| compound | space group | case | theory | remark | result | lab value |
|---|---|---|---|---|---|---|
| zinc-blende BeSe | - | -2.4% uniaxial deformation along [111] | PET-MAD-S 1.6+D3(BJ) (machine-learned potential) | - | volume 16.6 Å3/atom | - |
| monoclinic Pt₂TiHfS₈ | #12 | - | PET-MAD-S 1.6 (machine-learned potential) | - | formation energy from the elements -0.99 eV/atom | - |
| orthorhombic NiPtGeSi | #26 | +3% uniaxial deformation along [001] | DFT (PBEsol) | - | electronic DOS in a window of about ±0.2 eV centered on the Fermi energy 0.245 states/eV per atom; strain energy 6.207 meV per atom; applied uniaxial stress (σ > 0 for tension) 4.394 GPa | - |
| tetragonal Ni₄CoSi₁₀ | #87 | ε_biax = -2% in the (001) plane | LAK | - | calculated band gap 0.00 eV | - |
| CrN | I4/mmm | -1% uniaxial strain along [001] | DFT (PBEsol) | doubtful | electronic DOS in a window of about ±0.4 eV centered on the Fermi energy 0.637 states/eV per atom | - |
| SnGe3Se4 | Pm | -2.4% uniaxial strain along [010] | DFT-LDA | - | hole eff. mass (directional harmonic avg.) 0.322 m₀ | - |
| Nb2CN | I4/mmm | - | DFT (PBE) | - | electronic DOS in a window of about ±0.4 eV centered on the Fermi energy 0.444 states/eV per atom; ΔE relative to the P4/nmm configuration -11.66 meV per atom | - |
| WMoRu6 | P-6m2 | -2.25% uniaxial strain along [1-100] | DFT (PBE) | - | electronic DOS in a window of about ±0.2 eV centered on the Fermi energy 1.030 states/eV per atom; strain energy 10.41 meV per atom; applied uniaxial stress (σ > 0 for tension) -10.15 GPa | - |
| GaNbS4 | - | sheet | DFT (PBE) | - | electronic DOS in a window of about ±0.2 eV centered on the Fermi energy 0.574 states/eV per atom | - |
| monoclinic Mo₂SSe₂Te | #11 | ε_biax = +2.4% in the (001) plane | PET-OMAD-S+D3(BJ) (machine-learned potential) | - | volume 19.8 Å3/atom | - |
| hexagonal AlGaSc₂O₆ | #187 | under 16 GPa pressure | DFT-LDA | - | lattice parameter a 3.165 angstrom; unit-cell edge length c 11.23 angstrom; mass per unit volume 4.814 g/cm³; mean nearest-neighbor separation 1.880 angstrom | - |
| tetragonal TaLuO₄ | #115 | - | r2SCAN meta-GGA | - | volume 11.2 Å3/atom | TaLuO4 (P2/c): volume 11.92 Å³/atom (diffraction) |
| trigonal Pt₃SSe₅ | #156 | - | r2SCAN+rVV10 | - | electronic DOS in a window of about ±0.2 eV centered on the Fermi energy 0.171 states/eV per atom | - |
| InGaAlP3 | P3m1 | - | GW (G0W0@LDA) | - | calculated band gap 1.82 eV | - |
| delafossite CuAlO2 | R-3m | - | PBEsol+U+D3 | - | volume 9.9 Å3/atom | volume 10.04 Å³/atom (diffraction) |
| cubic VSc₃KP₄ | #215 | ε_biax = +1.2% in the (001) plane | DFT-LDA | - | calculated band gap 0.00 eV | - |
| CdZn2O3 | Cm | +2.25% shear strain between [100] and [010] | r2SCAN meta-GGA | - | mean nearest-neighbor separation 2.005 angstrom; shortest center-to-vertex distance in the Cd coordination polyhedron 2.169 angstrom; distance from Cd to its farthest first-shell neighbor 2.208 angstrom | - |
| CdZn3S4 | P3m1 | +0.75% biaxial strain in the (10-10) plane | DFT (PBE) | - | calculated smallest direct gap 1.449 eV | Cd0.25Zn0.75S (alloy, P63mc): band gap 3.2 eV (film, optical absorption) |
| tetragonal CrTiCa₂O₆ | #123 | - | DFT (PBEsol) | doubtful: it includes the strain energy of another functional's geometry | formation energy from the elements -2.94 eV/atom | - |
| orthorhombic ZrSiO₄ | #65 | - | DFT (PBE) | - | incompressibility 231 GPa | ZrSiO4 (zircon, tetragonal, I41/amd): bulk modulus 230 GPa (earlier measurement) |
| TaTe₂ | - | two-dimensional (2D) nanosheet, +1.5% equibiaxial in-plane strain | r2SCAN meta-GGA | - | lowest ω_opt(Γ) (< 0 if imaginary) 95.90 cm^-1 | - |
| hexagonal AlTi₆SiC₄ | #187 | ε_biax = +3% in the (0001) plane | DFT (PBEsol) | doubtful: the average over energy may be far from the value at the Fermi level itself, and can even change the other way | electronic DOS in a window of about ±0.4 eV centered on the Fermi energy 0.321 states/eV per atom | - |
| GaAlSb2 | Pm | -1.6% uniaxial strain along [010] | HSE06@PBE | - | calculated smallest direct gap 1.139 eV | - |
| orthorhombic FeCuNaO₂ | #62 | - | r2SCAN meta-GGA | - | net spin moment 0.80 Bohr magnetons per atom | - |
| ScGa3Al2N6 | Cm | +1.5% uniaxial strain along [100], other dimensions held | DFT (PBE) | - | mean nearest-neighbor separation 1.948 angstrom; shortest center-to-vertex distance in the Ga coordination polyhedron 1.959 angstrom; distance from Ga to its farthest first-shell neighbor 2.030 angstrom | - |
| hexagonal CoTe | #194 | +1.5% biaxial (0001) strain at constant perpendicular cell length | MACE-MPA-0 (machine-learned potential) | without LO-TO splitting | ω_max(Γ) 214 cm^-1 | - |
| cubic Tl₃SbCl₆ | #225 | under 3 GPa pressure | HSE06@PBE | - | calculated band gap 1.01 eV | - |
| monoclinic Mo₂W₂S₇Se | #8 | ε_biax = -2.4% in the (100) plane | PBE+D3(BJ) | - | lattice parameter a 25.22 angstrom; lattice constant b 3.090 angstrom; unit-cell edge length c 5.351 angstrom; mass per unit volume 7.030 g/cm³; mean nearest-neighbor separation 2.398 angstrom; shortest center-to-vertex distance in the S coordination polyhedron 2.380 angstrom | - |
| trigonal ordered Mg₀.₅Zn₀.₅O | #156 | under 5 GPa pressure | r2SCAN meta-GGA | - | lowest ω_opt(Γ) (< 0 if imaginary) 132.3 cm^-1; average electronic part of the relative permittivity 3.406; polarization-averaged long-wavelength refractive index 1.846 | - |
| tetragonal WSO₆ | #99 | - | LDA+U | doubtful: it relaxed to a cell whose proportions differ from the given one's by over 8% | CBM effective mass 2.10 m₀ | - |
| EuGe2-type CaSi₂ | #164 | - | PET-OMAD-S (machine-learned potential) | - | volume 20.7 Å3/atom | volume 22.25 Å³/atom (diffraction) |
| orthorhombic AuKO₂ | #63 | -1% uniaxial deformation along [001] | DFT (PBE) | - | lattice parameter a 4.526 angstrom; lattice constant b 12.06 angstrom; unit-cell edge length c 6.011 angstrom; mass per unit volume 5.427 g/cm³; mean nearest-neighbor separation 2.195 angstrom; shortest center-to-vertex distance in the K coordination polyhedron 2.713 angstrom | unstrained AuKO2 (Pmmm): density 7.06 g/cm³ (X-ray powder diffraction) |